Computed values

Formula  Symmetry  Case  Method  Remark  Result  measured
Mg₆HgSe₃Te₄  R3m  -  GGA-PBEsol  -  lowest optical phonon at the zone centre (negative if imaginary) 15.56 cm⁻¹  -
TlTaF₆  Fm3̄m  -  GGA-PBEsol  -  formation energy -2.95 eV/atom  -
CdZr₂N  R3̄m  using the MgZr₂N cell parameters  r2SCAN meta-GGA  -  mean distance to the nearest neighbour 2.510 Å; mean distance from the Cd site to its 12 nearest neighbours 3.255 Å  -
Zn₂STe  R3m  -  GGA-PBEsol  -  lowest optical phonon at the zone centre (negative if imaginary) 34.25 cm⁻¹  -
CaTiF6  Fm-3m  -1% uniaxial strain along [110]  SevenNet-l3i5 (machine-learned potential)  -  volume 18.0 Å³/atom  unstrained CaTiF6 (R-3m): volume 16.99 Å³/atom (diffraction)
HgZn₅S₄Se₂  P3m1  -  GGA-PBEsol  doubtful  static dielectric constant 10.9  -
reidite (ZrSiO₄)  I4₁/a  biaxial ε∥ = +2.4%, (001) plane  HSE06 hybrid DFT  -  lowest optical phonon at the zone centre (negative if imaginary) 196.4 cm⁻¹  -
SrZrP₂O₈  C2/m  -  SevenNet-l3i5 (machine-learned potential)  -  formation energy -2.81 eV/atom  -
LaHgHfAs₃  P2₁/m  -  r2SCAN meta-GGA  -  lattice constant a 7.848 Å; lattice constant b 3.972 Å; lattice constant c 9.329 Å; density 8.735 g/cm³; mean distance to the nearest neighbour 2.734 Å; β of the conventional cell 103.8 °  -
ScRhPtPd  Pmmm  -  HSEsol+SOC  -  volume 14.9 Å³/atom  -
RbVCl6  R-3  -  GGA-PBEsol  doubtful  mean electronic relative permittivity 5.813; long-wavelength refractive index (mean over directions) 2.411  -
Ti₂CoIr₂CuGa₂  P4̄m2  -  HSE06 hybrid DFT  -  magnetic moment 0.17 μB/atom  -
HfScTa₂Ga₂  Imma  -  WC  doubtful: it includes the strain energy of another functional's geometry  formation energy -0.35 eV/atom  -
MnTe  Cmc2₁  biaxial ε∥ = +1.2%, (100) plane  r2SCAN meta-GGA  -  magnetic moment 0.00 μB/atom  -
ZnCd₂Se₃  P3m1  -  HSE06 hybrid DFT  -  computed band gap 1.61 eV  ZnCd2Se3 (alloy, P63mc): band gap 1.99 eV (295 K, photoluminescence)
SrCa3Pb6Ga2  R3m  on the lattice of SrCa3Mg6Ga2  r2SCAN meta-GGA  doubtful  density of states within about 0.4 eV of the Fermi level 0.432 states/eV per atom  -
tetragonal MoB  -  biaxial ε∥ = +0.8%, (100) plane  MACE-MPA-0 (machine-learned potential)  without LO-TO splitting  highest zone-center phonon 644 cm-1  -
Ba3SiO5  I4/mcm  -  r²SCAN+D3(BJ)  -  mean electronic relative permittivity 3.570; long-wavelength refractive index (mean over directions) 1.889; birefringence (extraordinary less ordinary index) -0.013  -
Cs2Ag2SeTe  P-6m2  -  MACE-MPA-0 (machine-learned potential)  -  elastic constant C44 9.64 GPa; Poisson's ratio (Hill average) 0.254; longitudinal speed of sound in a polycrystal 2.698 km/s; transverse speed of sound in a polycrystal 1.548 km/s; elastic Debye temperature 154.3 K  -
Mg₃SnS₄  P4/mmm  under +3.6% shear between [100] and [001]  r²SCAN-L  -  density of states within about 0.2 eV of the Fermi level 0.019 states/eV per atom; energy relative to the unstrained cell 2.989 meV/atom; shear stress 1.364 GPa  -
MgCN₂  R3̄m  (0001) biaxial strain, ε∥ = +2.25%, ε⊥ = 0  r2SCAN meta-GGA  -  computed smallest direct gap 5.043 eV  -
MoPdNi₂Ge₂  P4mm  -  SevenNet-0 (machine-learned potential)  -  lowest optical phonon at the zone centre (negative if imaginary) 54.60 cm⁻¹  -
In4Ga2AlAsSb6  Cm  -  r2SCAN meta-GGA  -  volume 31.4 Å³/atom  -
Be₂HF₃  C2  -  SevenNet-l3i5 (machine-learned potential)  -  transverse speed of sound in a polycrystal 3.221 km/s; elastic Debye temperature 456.8 K  -